Simulation summary

Formula; Space group; System; Theory; Remark; Result; measured
HfZrRe2Si2; Amm2; -1.5% uniaxial strain along [100]; GGA-PBE; -; "largest Zr–ligand distance in the first coordination shell 2.998 angstrom; mean transverse normal strain 0.409 %"; -
IrCu3; Cmmm; -; DFT-LDA; doubtful: it includes the strain energy of another functional's geometry; formation energy per atom 0.2 eV atom⁻¹; -
ordered Ga0.25Al0.75As; Amm2; under biaxial strain of -2.4% in the (100) plane; GGA-PBEsol; -; "energy difference ΔE with respect to the unstrained lattice 12.59 meV per atom; average in-plane stress (tensile positive) -3.676 GPa"; -
PbSrZr2O6; R3m; -; SevenNet-0 (machine-learned potential); -; min. optical phonon freq. at Γ (imag. as negative) -131.3 1/cm; -
Ba3ZrTi2O9; Amm2; under biaxial strain of +1% in the (001) plane; PET-OMAD-S (machine-learned potential); -; "energy difference ΔE with respect to the unstrained lattice 2.713 meV per atom; average in-plane stress (tensile positive) 3.208 GPa"; -
Bi2S3; -; sheet; CHGNet 0.3.0 (machine-learned potential); without LO-TO splitting; highest Γ-point phonon frequency 199 1/cm; -
LaNbO4; P-4m2; -; DFT-LDA; -; "D_calc 6.813 g/cm^3; mean NN distance 2.146 angstrom; a 3.581 angstrom; c lattice constant 5.623 angstrom; average La-site bond length (4 nearest neighbors) 2.272 angstrom"; LaNbO4 (monoclinic, C2/c): density = 5.906 g/cm³ (powder, X-ray density, XRD unit cell)
ordered Hf0.5Ti0.5O2; Pnc2; under biaxial strain of +2.4% in the (001) plane; GGA-PBEsol; doubtful; m_e* 1.93 m_e; -
cubic CsSnBr3; Pm-3m; uniaxially strained by -1% along [110]; HSE06@PBE; -; calculated bandgap 1.2 eV; -
ordered Cs0.5Li1.5O; P-3m1; -; GGA-PBE; -; "D_calc 2.292 g/cm^3; mean NN distance 2.067 angstrom; a 5.388 angstrom; average Li-site bond length (2 nearest neighbors) 1.755 angstrom"; -
face-centered cubic Mo; -; -; GGA-PBEsol; -; volume per atom 16 Å^3/atom; Mo (Im-3m): volume = 15.57 Å³/atom (diffraction)
In2BAlN4; Pm; -; GGA-PBEsol; -; "D_calc 5.744 g/cm^3; mean NN distance 1.782 angstrom; a 5.449 angstrom; lattice parameter b 3.240 angstrom; c lattice constant 5.595 angstrom; lattice parameter β (conventional cell) 108.8 deg"; -
TaVSi4; C222; -; DFT-LDA; -; formation energy per atom -0.6 eV atom⁻¹; -
YTaO4; P-4m2; at 12 GPa; DFT-LDA; -; calculated bandgap 2.3 eV; YTaO4 (P2/c): optical gap = 5.1 eV (at an unstated temperature, from absorption and luminescence, on a powder)
HfSnSi2O8; Pmmm; -; GGA-PBE; -; volume per atom 11 Å^3/atom; -
WS2; -; two-dimensional crystal, biaxial in-plane strain ε = +2%; GGA-PBE; -; "mean NN distance 2.434 angstrom; geometric thickness (center to center of the outermost atoms) 3.099 angstrom; minimum first-shell distance around W 2.434 angstrom; largest W–ligand distance in the first coordination shell 2.434 angstrom"; -